Simulation summary

TiVO4 [Pmc21] / DFT-HSE06 (remark: doubtful: it includes the strain energy of another functional's geometry) / formation energy from the elements -2.84 eV per atom
M'-YTaO4 [P2/c] / MACE-MPA-0 (machine-learned potential) / formation energy from the elements -3.43 eV per atom [lab value: formation enthalpy -3.571 eV/atom (M' monoclinic, powder, 298 K, oxide melt solution calorimetry with literature oxide enthalpies)]